Simulation summary

Calculations on FeCrO3 (#12) with r2SCAN+U yield a ΔH_f of -2.00 eV per atom. With HSE, we obtain for Al12O17 (#194) a ΔH_f of -2.97 eV per atom. Calculations on Be4BN (I41/amd) with r²SCAN yield a ΔH_f of -0.34 eV per atom. Experimentally, AlPO4 (P3221) has a formation enthalpy of -1734 kJ/mol (298.15 K, HF solution calorimetry of Juza et al.). Calculations on AlPO4 (P-4n2) with r2SCAN+rVV10 yield a ΔH_f of -2.86 eV per atom. With r2SCAN+U, we obtain for Al3CrO6 (R32) a ΔH_f of -3.13 eV per atom. Calculations on Cu2PdGeO5 (#2) with r²SCAN yield a ΔH_f of -1.06 eV per atom. Calculations on HfZr2C (#160) with r²SCAN yield a ΔH_f of -0.54 eV per atom. Calculations on MgHfVN3 (C2/m) with r²SCAN yield a ΔH_f of -1.48 eV per atom. With r2SCAN+rVV10, we obtain for SnWO5 (#2) a ΔH_f of -2.13 eV per atom. Calculations on Sc2MgFeRh2 (#164) with GGA-PBEsol yield a ΔH_f of -0.49 eV per atom. Calculations on Zn3InSi (#38) (no spin) with r²SCAN yield a ΔH_f of 0.07 eV per atom. With r²SCAN, we obtain for Ba2Sr3(BO3)3Cl (C2221) a ΔH_f of -3.07 eV per atom. With r²SCAN, we obtain for InGe (#225) a ΔH_f of 0.21 eV per atom. Calculations on MgCuZn3 (#144) with r²SCAN yield a ΔH_f of -0.15 eV per atom. With r²SCAN, we obtain for BeSi(AsO4)2 (#81) a ΔH_f of -1.98 eV per atom. With r²SCAN, we obtain for CaNiSnN2 (#12) a ΔH_f of -0.30 eV per atom. Calculations on YZrAsS5 (#4) with r2SCAN+rVV10 yield a ΔH_f of -1.45 eV per atom. Calculations on MoTcP2 (Pmn21) with r²SCAN yield a ΔH_f of -0.59 eV per atom. With HSE, we obtain for Be3(BO3)(CO3)(OH) (#1) a ΔH_f of -2.25 eV per atom. With r2SCAN+rVV10, we obtain for ZnGa2As2 (#6) a ΔH_f of -0.33 eV per atom. Calculations on PtSi2As4 (#2) (no spin) with r2SCAN+rVV10 yield a ΔH_f of -0.29 eV per atom. Calculations on ZrSnW2N6 (#146) with r2SCAN+rVV10 yield a ΔH_f of -0.56 eV per atom. With r2SCAN+rVV10, we obtain for Pt2SeO5 (#2) a ΔH_f of -0.57 eV per atom. Calculations on W2NiCu (#139) with r²SCAN yield a ΔH_f of 0.29 eV per atom.